YbAgSn (P-6m2): calculated and measured properties

Volume: expt.: 24.03 Å³/atom (diffraction) | calculated: r²SCAN 23.78 Å³/atom; r2SCAN+rVV10 23.27 Å³/atom